DFT (PBEsol) predicts that Cs4V2S5 (space group Cm) (-2.4% biaxial strain in the (010) plane) has an a-axis lattice constant of 11.56 Å, a b-axis length of 7.968 Å, a length of lattice vector c of 9.216 Å, a mass per unit volume of 3.114 g/cc, a ⟨dNN⟩ of 2.617 Å and a minimum distance from V to its nearest neighbors of 2.154 Å.
DFT (r2SCAN) predicts that hexagonal NbMoPt6 (space group No. 187) (uniaxial strain ε = +2% along [0001]) has an atomic volume of 15.6 A^3/atom.
SevenNet-l3i5 (machine-learned potential) gives antiperovskite tetracobalt nitride (uniaxial strain ε = +1.6% along [111]) an atomic volume of 10.4 A^3/atom.
DFT (PBE) gives tetragonal HfWO5 (space group No. 107) an a-axis lattice constant of 5.330 Å, a length of lattice vector c of 9.693 Å, a mass per unit volume of 5.335 g/cc and a ⟨dNN⟩ of 1.876 Å.
PBE+D3 gives rhombohedral silver indium ditelluride (space group No. 160) a formation energy per atom of -0.21 eV per atom. As measured, AgInTe2 (I-42d) has a formation enthalpy of -0.2982 eV/atom (powder, 298 K, solid-state EMF at 420-489 K).
DFT (PBEsol) predicts that tetragonal Li4CaSe2I2 (space group No. 123) (in the unit cell of Li4SrSe2I2) has a static dielectric constant κ of 12.6.
DFT (PBE) predicts that rhombohedral YFe3 (space group No. 166) (-2.4% (0001) biaxial strain) has a calculated energy gap of 0.00 eV.
DFT (PBE) gives orthorhombic Hf3Ni2Si3 (space group No. 63) an a-axis lattice constant of 3.840 Å, a b-axis length of 9.858 Å and a length of lattice vector c of 12.91 Å. Experimentally, it has a = 3.831, b = 9.862, c = 13.003 Å (diffraction, on the paper's own axes).
DFT (PBEsol) gives rhombohedral HfZrWMo3 (space group No. 160) (-1.5% (0001) biaxial strain) an a-axis lattice constant of 5.228 Å, a length of lattice vector c of 13.30 Å, a mass per unit volume of 11.73 g/cc, a ⟨dNN⟩ of 2.777 Å, a minimum distance from Hf to its nearest neighbors of 3.069 Å and a longest Hf–neighbour distance in the first coordination sphere of 3.319 Å.
MACE-MPA-0 (machine-learned potential) predicts that trigonal Cd5HgS3Se3 (space group No. 156) has a G_VRH of 13.27 GPa, a modulus of elasticity (Hill average) of 36.18 GPa, an elastic constant C11 of 66.76 GPa, an elastic constant C12 of 34.90 GPa, an elastic constant C13 of 30.10 GPa and an elastic constant C33 of 72.98 GPa.
DFT (LDA) gives trigonal lanthanum yttriate (space group No. 164) (-0.8% (0001) biaxial strain) an effective mass of electrons of 1.07 m0.
DFT (PBEsol) predicts that cubic Lu3ScAg4 (space group No. 229) (in the unit cell of ScCd3Ag4) has a total density of states (TDOS) at EF of 0.580 states/eV per atom.
DFT (LDA) predicts that θ-dinickel silicide (space group No. 194) has a near-Fermi-level density of states (DOS, window half-width ≈ 0.2 eV) of 0.535 states/eV per atom.
r²SCAN+rVV10 gives tetragonal KCu4Se3 (space group No. 123) (remark: doubtful: it includes the strain energy of another functional's geometry) a formation energy per atom of -0.45 eV per atom.
PET-OMat-S (machine-learned potential) gives monoclinic Pt2Co2SiTi3 (space group No. 6) a G_VRH of 46.07 GPa, a modulus of elasticity (Hill average) of 127.2 GPa, a VRH Poisson's ratio of 0.380, a longitudinal wave velocity of the polycrystalline aggregate of 4.912 km s⁻¹, a transverse elastic wave velocity in the polycrystal of 2.160 km s⁻¹ and a Debye temperature from elastic constants of 299.2 K.
rev-vdW-DF2 predicts that tetragonal Sn2CdO3 (space group No. 129) has a near-Fermi-level density of states (DOS, window half-width ≈ 0.4 eV) of 0.207 states/eV per atom.
DFT (PBEsol) gives rhombohedral elemental antimony (at 8 GPa) (remark: doubtful) a near-Fermi-level density of states (DOS, window half-width ≈ 0.2 eV) of 0.193 states/eV per atom.
DFT (PBEsol) gives rhombohedral Nb3MoO6 (space group No. 146) (+0.5% (0001) biaxial strain) a near-Fermi-level density of states (DOS, window half-width ≈ 0.2 eV) of 0.667 states/eV per atom, an E_strain of 0.508 meV atom⁻¹ and a mean in-plane stress (negative in compression) of 1.591 GPa.
DFT (PBEsol) gives tetragonal Ba3Mo2O7 (space group No. 139) (-1% (110) biaxial strain) an out-of-plane strain normal to (110) of 0.776 %.
SevenNet-0 (machine-learned potential) gives monoclinic LiAgCuSe2 (space group No. 12) (remark: without LO-TO splitting) a highest-frequency Γ mode without LO–TO splitting of 422 cm⁻¹.
SevenNet-0 (machine-learned potential) predicts that rhombohedral Zn2SnGeO6 (space group No. 146) has a softest optical mode frequency at q = 0 (negative if unstable) of 99.28 cm⁻¹.
DFT (r2SCAN) gives cubic Ga3Te4 (space group No. 227) a softest optical mode frequency at q = 0 (negative if unstable) of 23.99 cm⁻¹.
DFT (PBEsol) predicts that monoclinic tungstia (space group No. 14) (+1.2% (100) biaxial strain) has an a-axis lattice constant of 7.559 Å, a b-axis length of 7.588 Å, a length of lattice vector c of 7.789 Å, a mass per unit volume of 6.894 g/cc, a ⟨dNN⟩ of 1.809 Å and a minimum distance from O to its nearest neighbors of 1.782 Å. Experiment gives WO3 (monoclinic, P21/c) a = 7.297, b = 7.528, c = 7.68 Å (powder, P21/n setting, XRD Rietveld refinement, on the paper's own axes). Experiment gives unstrained WO3 (P21/c) a density of 7.16 g/cm³ (specific gravity).
mBJ predicts that monoclinic Y2In3BN6 (space group No. 8) has an effective mass of electrons of 0.33 m0.